How well do first-principles methods describe Ag(NH3)Br (P21/m)?

Volume
- measured: 13.75 Å³/atom (100 K, diffraction)
- calculated, r2SCAN+D4: 13.59 Å³/atom
- calculated, PET-MAD-S 1.6 (machine-learned potential): 14.43 Å³/atom
- calculated, DFT (r2SCAN): 14.1 Å³/atom
- calculated, TM: 13.13 Å³/atom
- calculated, hybrid DFT (HSE06): 15.74 Å³/atom
- calculated, r2SCAN+D3(BJ)-ATM: 13.59 Å³/atom
- calculated, DFT (PBEsol): 13.78 Å³/atom
- calculated, r2SCAN+rVV10: 13.35 Å³/atom
- calculated, PET-OMat-S (machine-learned potential): 15.81 Å³/atom